How well do first-principles methods describe NaSiBO4 (P21/c)?

Volume
- calculated, r2SCAN meta-GGA: 10.52 Å³/atom
- expt.: 10.20 Å³/atom (diffraction)